| formula | space group | system | functional | remark | magnetization M [μ_B/atom] | expt. |
|---|---|---|---|---|---|---|
| MgCo2O3 | No. 156 | - | GGA-PBE | - | 1.00 | - |
| Cr2MnAs3 | No. 164 | - | GGA-PBEsol | doubtful: the run may have ended in a false, metastable or unconverged electronic or spin state | 0.60 | - |
| silver chromium diselenide | No. 160 | AFM stacking of FM (10-10) layers | HSE03 | - | 0.00 | AgCrSe2 (hexagonal delafossite-type, polar R3m): saturation moment per atom = 0.7 μB (single crystal, in a saturating field, pulsed-field magnetization) |
| L12-ordered CoPd3 | - | in the unit cell of Pd3Ir | GGA-PBEsol | - | 0.81 | unstrained CoPd3 (alloy, Fm-3m): saturation moment per atom = 0.85 μB (magnetic induction) |
| NiCu | C2/m | - | DFT-LDA | - | 0.08 | - |
| Mn3Se2 | No. 99 | [100], [001] shear strain component = +6.75% | WC | - | 1.50 | - |
| Co | Im-3m | - | GGA-PBE | - | 1.71 | saturation moment per atom = 1.41 μB (bcc) |
| NaFeSn2O6 | No. 15 | biaxially strained by -0.8% in the (001) plane | GGA-PBEsol | not the ground state | 0.50 | - |